| Formula | Space group | Functional | Result | measured |
|---|---|---|---|---|
| Cs<sub>4</sub>BTe<sub>2</sub>I<sub>3</sub> | C2/m | HSE06 hybrid DFT | calculated smallest valence-to-conduction band separation at the same k-point 3.36 eV | - |
| LuNi2 Laves phase | Fd-3m | r2SCAN meta-GGA | atomic volume 14.3 A^3/atom | volume = 14.69 Å³/atom (diffraction) |